According to PET-MAD-S 1.6 (machine-learned potential), antiperovskite Sr3SnO [Pm-3m, #221] (-3% uniaxial deformation along [110], cell otherwise fixed) (remark: without LO-TO splitting) has an ω_max(Γ) of 281 1/cm.
At the PBE+D3(BJ) level, NbW2MoSe8 [Pmm2, #25] (-1.5% strain applied along the [001] axis) shows an a of 3.329 Å, a b lattice parameter of 12.66 Å, a c-axis length of 5.661 Å, a theoretical density of 8.269 g/cc, a nearest-neighbor distance averaged over all atoms of 2.532 Å and a shortest Se nearest-neighbour distance of 2.523 Å.
At the rev-vdW-DF2 level, VMoO5 [P4/n] (-2.4% biaxial strain in the (001) plane) shows a volume per atom of 13.0 Å³/atom. In experiments on unstrained VMoO5 (P4/n), the volume is 13.30 Å³/atom (diffraction).
According to PBE0@PBE, GeSi2N4 [Pm, #6] (biaxial ε_∥ = +1.6%, (001) plane) has a computed band gap E_g of 5.50 eV.
At the rev-vdW-DF2 level, Cu2O [Pn-3m] shows a shear modulus (VRH average) of 7.31 GPa, a VRH-averaged elastic modulus E of 21.49 GPa, a C11 of 130.1 GPa, a C12 of 113.3 GPa and a C44 of 6.66 GPa. When Cu2O (Pn-3m) is measured, the shear modulus is 10.35 GPa (cuprite), the Young's modulus is 30.12 GPa (cuprite), the C11 is 116.5 GPa (pulse-echo), the C12 is 108.6 GPa (cuprite, 293 K) and the C44 is 12.14 GPa (293 K, ultrasonic pulse echo).
At the HSE06@PBE level, ordered Mg0.5Hg0.5Se [Pm, #6] (biaxial ε_∥ = +1%, (001) plane) shows a computed smallest direct gap of 1.331 eV.
According to PBE+D3(BJ), WMo2ReS8 [Imm2, #44] (biaxial ε_∥ = +2.4%, (010) plane) has a distance from Mo to its farthest first-shell neighbor of 2.416 Å and an out-of-plane strain normal to (010) of -0.986 %.
At the CHGNet 0.3.0 (machine-learned potential) level, ordered Ta0.5Nb0.5O2 [Cmmm, #65] (remark: without LO-TO splitting) shows an ω_max(Γ) of 474 1/cm.